DFT results

Compound & Symmetry & System & measured & Theory & Remark & Result \\
\hline
C2 Ca1 Ge1 O6 & R$\bar{3}$ & lattice parameters set to CaSnC$_2$O$_6$ values & - & HSE06+BSE & - & electron–hole binding energy of the lowest direct excitonic state 1.104 eV; lowest bright exciton energy 4.242 eV; photon energy at which the absorption coefficient reaches 10 μm⁻¹ 4.023 eV; optical reflectivity at a wavelength of 589 nm 11.70 %; RI at 589 nm 2.040 \\
Ga1 Hg1 N3 O6 & R3 & - & - & HSE06+BSE & - & electron–hole binding energy of the lowest direct excitonic state 1.439 eV \\
C$_2$H$_3$AuClN & P2$_1$/m & at p = 1.5 GPa & - & G0W0+BSE & - & electron–hole binding energy of the lowest direct excitonic state 0.924 eV; lowest bright exciton energy 4.453 eV; RI at 589 nm (incl. excitons) 1.984 \\
K1 Lu1 O2 & P6$_3$/mmc & at p = 10 GPa & - & HSE06+BSE & doubtful & electron–hole binding energy of the lowest direct excitonic state 0.699 eV; lowest bright exciton energy 5.386 eV; RI at 589 nm (incl. excitons) 1.983 \\
neon & Fm$\bar{3}$m & - & Ne (Fm-3m): exciton binding = 4.22 eV (by optical transmission, on a film) & HSE06+BSE & doubtful: the result may owe much to the strain of another method's geometry & electron–hole binding energy of the lowest direct excitonic state 3.926 eV; lowest bright exciton energy 10.78 eV; RI at 589 nm (incl. excitons) 1.163 \\
CBr3F3Ge & C2/m & at 3 GPa & - & HSE06+BSE & - & electron–hole binding energy of the lowest direct excitonic state 1.440 eV; lowest bright exciton energy 3.562 eV; RI at 589 nm (incl. excitons) 1.905 \\
Cs2 H6 Si1 & Fm$\bar{3}$m & +1% uniaxial deformation along [001] & - & HSE06+BSE & - & electron–hole binding energy of the lowest direct excitonic state 0.776 eV; RI at 589 nm (incl. excitons) 1.946 \\
Ca1 F6 Ge1 & P$\bar{3}$1c & - & - & HSE06+BSE & - & electron–hole binding energy of the lowest direct excitonic state 2.795 eV; lowest bright exciton energy 6.613 eV; photon energy at which the absorption coefficient reaches 10 μm⁻¹ 6.546 eV; optical reflectivity at a wavelength of 589 nm 3.757 %; RI at 589 nm 1.481 \\
double perovskite strontium yttrium tantalate & - & - & - & HSE06+BSE & - & electron–hole binding energy of the lowest direct excitonic state 0.753 eV; lowest bright exciton energy 4.976 eV; RI at 589 nm (incl. excitons) 2.114 \\
carbon dioxide & P6$_2$22 & - & CO2 (cubic): refractive index = 1.4 (at 589 nm, solid CO2) & G0W0+BSE & - & electron–hole binding energy of the lowest direct excitonic state 1.253 eV; lowest bright exciton energy 8.485 eV; RI at 589 nm (incl. excitons) 1.739 \\
C$_4$H$_6$N$_4$O$_3$S$_2$ & P$\bar{1}$ & at p = 3 GPa & - & HSE06+BSE & - & electron–hole binding energy of the lowest direct excitonic state 1.520 eV; lowest bright exciton energy 3.534 eV; RI at 589 nm (incl. excitons) 1.960 \\
H2 I1 Li1 & P2$_1$/m & +0.75% biaxial strain parallel to (001) & - & HSE06+BSE & - & electron–hole binding energy of the lowest direct excitonic state 1.171 eV; lowest bright exciton energy 4.606 eV; RI at 589 nm (incl. excitons) 2.010 \\